DFT results

Calculations on a neutral Nb-on-Zr antisite defect (site 2 of 2) in trigonal Zr$_{2}$Ti$_{3}$NbN$_{6}$ (space group P3m1) (48-site supercell, all Δμ = 0 relative to the elemental phases) with MACE-MPA-0 (machine-learned potential) yield a formation energy E$_{f}$ of 1.39 eV.
With r²SCAN, we obtain for the (11$\bar{2}$0) face of trigonal ZnIr$_{2}$Sn$_{2}$ (space group P$\bar{3}$m1) (8.7 Å thick film) a density of electronic states g(E) within roughly 0.2 eV on either side of the Fermi level of 0.460 states/eV per atom.
Calculations on the (001) face of tetragonal NbVB (space group I4/mmm) (19.5 Å thick film) with HSE (remark: doubtful: it includes the strain energy of another functional's geometry) yield a surface energy of 3.33 J m⁻².
With GGA-PBEsol, we obtain for monoclinic FrAgF$_{5}$ (space group C2/m) (remark: without LO-TO splitting) a highest-frequency Γ mode without LO–TO splitting of 595 1/cm.
With HSE, we obtain for Sn substituting for In in Zr2PdCu3In2 (space group P-4m2) (1 in 8) a density of electronic states g(E) within roughly 0.4 eV on either side of the Fermi level of 0.215 states/eV per atom.
Calculations on the (110) face of cubic RuPdP (space group F$\bar{4}$3m) (9.8 Å thick film) with WC yield a density of electronic states g(E) within roughly 0.2 eV on either side of the Fermi level of 0.560 states/eV per atom.
Calculations on In2MnNiO6 (space group P21/c) with r²SCAN yield a highest spin magnetic moment among all atomic sites of 2.773 μ_B. When In2MnNiO6 (P21/c) is measured, the ordered moment is 3 μB (for Mn, 1.5 K, neutron powder diffraction).
With BEEF-vdW, we obtain for tetragonal In$_{2}$GaAsSb$_{2}$ (space group I$\bar{4}$m2) a calculated HOMO-LUMO energy gap ΔE$_{HL}$ of 0.000 eV.
Calculations on HfNbTi2O8 (space group Pmm2) with DFT-LDA yield a density of electronic states g(E) within roughly 0.4 eV on either side of the Fermi level of 0.436 states/eV per atom.
With GGA-PBEsol, we obtain for a neutral vacancy on the Sn sublattice (site 2 of 2) in monoclinic ordered Sn$_{0.125}$Si$_{0.375}$Ge$_{0.5}$ (space group Pm) (32-site supercell, all Δμ = 0 relative to the elemental phases) (remark: doubtful) a formation energy E$_{f}$ of 1.68 eV.
With GGA-PBEsol, we obtain for monoclinic TeSe$_{3}$O$_{8}$ (space group C2) a CBM effective mass of 0.94 m₀.
With r²SCAN, we obtain for Yb replacing Ba in hexagonal BaCrS$_{3}$ (space group P6$_{3}$/mmc) (doped with 16.7% ytterbium) (remark: 4f moments left out) a density of electronic states g(E) within roughly 0.4 eV on either side of the Fermi level of 0.513 states/eV per atom, a spin polarization around the Fermi energy of 69.26 %, a total spin moment per cell of 13.05 μ_B and a highest spin magnetic moment among all atomic sites of 2.682 μ_B.
Calculations on the (110) face of tetragonal RuPt$_{8}$ (space group I4/mmm) (5.9 Å thick film) with HISS yield a workfunction of 5.87 eV.
Calculations on tetragonal AgCuSn (space group I4/mmm) with PET-OMAD-S (machine-learned potential) yield an atomic volume of 17.7 Å^3/atom.
With r²SCAN+SOC, we obtain for the (110) face of tetragonal Rh$_{4}$Pt (space group I4/m) (8.5 Å thick film) a density of electronic states g(E) within roughly 0.2 eV on either side of the Fermi level of 1.579 states/eV per atom.
With GGA-PBEsol, we obtain for the (11$\bar{2}$0) face of trigonal HgZn$_{2}$Te$_{3}$ (space group P3m1) (4.4 Å thick film) an E$_{vac}$ − E$_{VBM}$ of 5.27 eV.
With r²SCAN, we obtain for monoclinic CoAgCu (space group C2/m) a net magnetization of 0.61 μB/atom.
Calculations on tetragonal Pt$_{6}$GaGe (space group I$\bar{4}$2m) with r²SCAN yield a density of electronic states g(E) within roughly 0.4 eV on either side of the Fermi level of 0.464 states/eV per atom.
With GGA-PBEsol, we obtain for a (001)-oriented slab of CoNi$_{2}$Al$_{2}$ (film thickness ~7 Å, plane indexed on the ordered lattice) a density of electronic states g(E) within roughly 0.2 eV on either side of the Fermi level of 0.668 states/eV per atom.
Calculations on a neutral Ge vacancy (site 1 of 3) in Fe11Ge5 (space group Pm-3m) (32-atom cell) with r²SCAN yield a density of electronic states g(E) within roughly 0.4 eV on either side of the Fermi level of 0.671 states/eV per atom, a spin polarization around the Fermi energy of -44.24 %, a total spin moment per cell of 54.01 μ_B and a highest spin magnetic moment among all atomic sites of 2.829 μ_B.
With GGA-PBEsol, we obtain for Ba replacing La in cubic LaYIrZn (space group F$\bar{4}$3m) (on 1 of 8 sublattice sites) (remark: doubtful) a substitutional energy of 1.27 eV.
Calculations on a neutral Al-on-Ti antisite defect in hexagonal Ti$_{3}$Ir$_{2}$NiAl$_{3}$ (space group P$\bar{6}$2m) (calculated in a cell of 27 atoms) with r²SCAN yield an average outward displacement of the defect's nearest neighbors of -0.009 Å and a displacement d$_{max}$ of the most displaced host atom of 0.048 Å.
Calculations on a neutral Si vacancy (site 5 of 6) in VMoPt4Si6 (space group Pm) (24-atom cell) with r²SCAN yield a density of electronic states g(E) within roughly 0.4 eV on either side of the Fermi level of 0.379 states/eV per atom.
Calculations on H replacing O (site 2 of 4) in orthorhombic ordered Sr$_{0.5}$Ca$_{0.5}$RuO$_{3}$ (space group Amm2) (on 1 of 18 sublattice sites) with SevenNet-l3i5 (machine-learned potential) yield a substitutional energy of 3.02 eV.